Calculated properties

| Compound | Symmetry | Method | Calculated smallest direct gap [eV] | experimental value |
|---|---|---|---|---|
| Sr2H4SeS3 | Cm | PBE0 | 5.210 | - |
| Sr2InSbO6 | C2/m | GW (G0W0@HSE06) | 4.367 | Sr2InSbO6 (P21/c): band gap = 4.2 eV (powder, diffuse reflectance) |